hexagonal GeSb4Te7 (P-3m1), -1% biaxial strain parallel to (0001) / rev-vdW-DF2 / strain energy 1.322 meV per atom / avg. in-plane stress (+ = tension) -0.736 GPa
In4TeSeS2 (Pm) / MACE-MPA-0 (machine-learned potential) (remark: doubtful: it relaxed to a cell whose proportions differ from the given one's by over 8%) / ΔE_f -0.4 eV per atom
stannite Cu2CdSiTe4 (I-42m) / GGA-PBEsol / T_m 698.5 K; vs experiment: melting point = 650 °C (tetragonal, incongruent)
CdMg4S5 (R3m) / SevenNet-0 (machine-learned potential) / bulk modulus B 53 GPa
Ga (Cmce), at 8 GPa / DFT-LDA (remark: without LO-TO splitting) / highest-frequency Γ mode without LO–TO splitting 288 cm-1; vs experiment: Ga (Cmce) at ambient pressure: highest zone-centre phonon = 246 cm⁻¹ (Raman scattering)
GeC (Cm) / GFN1-xTB (tight binding) / density of electronic states g(E) within roughly 0.2 eV on either side of the Fermi level 0.169 states/eV per atom
monoclinic SrTiGeO5 (P2_1/c), -2.4% biaxial strain parallel to (001) / GGA-PBEsol / mean atomic volume 12 A^3/atom; vs experiment: unstrained SrTiGeO5 (P21/c): volume = 12.75 Å³/atom (diffraction)
ScCoO3 (R-3c) / GGA-PBEsol / harmonic mean of the directional hole effective masses 1.821 m0
tetragonal Mg4NAsCl2 (I-4m2), using the Mg4NPCl2 cell parameters / AM05 / theoretical energy gap 1.3 eV
cubic PbTiO3 (Pm-3m) / WC / theoretical energy gap 1.6 eV
orthorhombic LiGaS2 (Fdd2) / PET-OMat-S+D3(BJ) (machine-learned potential) / mean atomic volume 19 A^3/atom; vs experiment: LiGaS2 (Pna21): volume = 19.90 Å³/atom (diffraction)
rhombohedral La2Ag4ZnGa (R-3m) / DFT-LDA / ΔE_f -0.2 eV per atom